Within r²SCAN+D3(BJ), SSeW [Pm] is found to have a calculated maximum gap around the Fermi energy of 1.033 eV and a calculated energy of the lowest unoccupied state relative to the highest occupied state of 1.033 eV. Measurements on SSeW (P3m1) find an optical gap of 1.84 eV (film, 1 layer, photoluminescence band centre).
Within DD-PBE0, Br<sub>6</sub>SnZr [R-3] is found to have a calculated maximum gap around the Fermi energy of 3.045 eV and a calculated energy of the lowest unoccupied state relative to the highest occupied state of 3.045 eV.
The point defect V<sub>Al</sub><sup>0</sup> in AlIn<sub>2</sub>P<sub>3</sub> [C222<sub>1</sub>] (24-atom cell) was studied in r2SCAN, where its calculated maximum gap around the Fermi energy equals 1.572 eV and its calculated energy of the lowest unoccupied state relative to the highest occupied state equals 0.000 eV.
Within HSE06, the point defect O<sub>i</sub><sup>0</sup> in AgF<sub>4</sub>Na [I4/mcm] (24-atom cell) is found to have a calculated maximum gap around the Fermi energy of 3.118 eV and a calculated energy of the lowest unoccupied state relative to the highest occupied state of 2.899 eV.
The point defect V<sub>S</sub><sup>0</sup> in eldfellite (FeNaO<sub>8</sub>S<sub>2</sub>) (36-atom cell) was studied in PBEsol (remark: not the ground state; doubtful), where its calculated maximum gap around the Fermi energy equals 0.399 eV.
ordered In<sub>0.5</sub>Al<sub>0.5</sub>As<sub>0.5</sub>Sb<sub>0.5</sub> [Pmn2<sub>1</sub>] was studied in HSE06, where its calculated maximum gap around the Fermi energy equals 1.047 eV and its calculated energy of the lowest unoccupied state relative to the highest occupied state equals 1.047 eV.
Within r²SCAN+rVV10, the point defect Te<sub>Mg</sub> (4-fold site) in majindeite (Mg<sub>2</sub>Mo<sub>3</sub>O<sub>8</sub>) (1 in 4) (remark: doubtful: this method may have relaxed the cell to another structure than the given one) is found to have a calculated maximum gap around the Fermi energy of 0.595 eV and a calculated energy of the lowest unoccupied state relative to the highest occupied state of 0.000 eV.
pseudolyonsite (Cu<sub>3</sub>O<sub>8</sub>V<sub>2</sub>) was studied in HSE06 (remark: not the ground state; doubtful), where its calculated maximum gap around the Fermi energy equals 2.668 eV. In experiments on Cu3O8V2 (phase not stated), the band gap is 2.0 eV (n-type, approximate).
Sb substituting for S (3-fold site) in Al2S3 [I41md] (1 in 24) was studied in r²SCAN+rVV10, where its calculated maximum gap around the Fermi energy equals 1.468 eV and its calculated energy of the lowest unoccupied state relative to the highest occupied state equals 0.690 eV. Experiment gives undoped Al2S3 (wurtzite) a band gap of 4.1 eV (298 K).
YAlN2 [P-4m2] was studied in HSE06, where its calculated maximum gap around the Fermi energy equals 1.938 eV and its calculated energy of the lowest unoccupied state relative to the highest occupied state equals 1.938 eV.
Within PBEsol, the point defect V<sub>Pb</sub><sup>0</sup> in O<sub>5</sub>PbTi<sub>2</sub> [Pmmn] (32-atom cell) (remark: doubtful) is found to have a calculated maximum gap around the Fermi energy of 1.178 eV.
Within r²SCAN+rVV10, the point defect Ca<sub>Lu</sub><sup>0</sup> in CaLu<sub>2</sub>O<sub>4</sub> [Fd-3m] (28-atom cell) is found to have a calculated maximum gap around the Fermi energy of 4.259 eV and a calculated energy of the lowest unoccupied state relative to the highest occupied state of 0.000 eV.
The point defect V<sub>Au</sub><sup>0</sup> in AuLa<sub>2</sub>LiO<sub>2</sub>Se<sub>2</sub> [P-4m2] (32-atom cell) was studied in WC, where its calculated maximum gap around the Fermi energy equals 1.556 eV and its calculated energy of the lowest unoccupied state relative to the highest occupied state equals 0.000 eV.
La<sub>4</sub>N<sub>2</sub>Se<sub>3</sub> [C2/c] was studied in PBEsol, where its calculated maximum gap around the Fermi energy equals 1.537 eV and its calculated energy of the lowest unoccupied state relative to the highest occupied state equals 1.537 eV.
Bi substituting for Te (site 1 of 2) in CsRbAg2ZrTe4 [P2] (1 in 16) was studied in SCAN0 (remark: doubtful), where its calculated maximum gap around the Fermi energy equals 1.702 eV.
Within TASK, GeSi4O10 [Cm] is found to have a calculated maximum gap around the Fermi energy of 7.518 eV and a calculated energy of the lowest unoccupied state relative to the highest occupied state of 7.518 eV.